{"formula": "Mg5In", "sg": "P-62m", "xc": "PET-MAD-S 1.6 (machine-learned potential)", "volume [Å³ per atom]": 22.5}
{"formula": "Co2Ag3Al", "sg": "P2/m", "xc": "PET-OMat-S (machine-learned potential)", "volume [Å³ per atom]": 14.9}
{"formula": "MgSnO2", "sg": "P21/m", "case": "-1% uniaxial strain along [010]", "xc": "PBEsol", "volume [Å³ per atom]": 15.8}
{"formula": "T′-La2PdO4", "sg": "I4/mmm", "xc": "PBEsol", "volume [Å³ per atom]": 14.5, "experimental value": "volume = 14.82 Å³/atom (diffraction)"}
{"formula": "Ru4PbSi3", "sg": "R3", "xc": "r2SCAN+rVV10", "volume [Å³ per atom]": 14.5}
{"formula": "GeSi7", "sg": "P-4m2", "xc": "PBE", "volume [Å³ per atom]": 20.8}
{"formula": "TiHfO4", "sg": "F-43m", "case": "+0.5% biaxial strain in the (001) plane", "xc": "PBEsol", "volume [Å³ per atom]": 26.8}
{"formula": "CdZnTe2", "sg": "P-4m2", "xc": "PBE", "volume [Å³ per atom]": 32.8}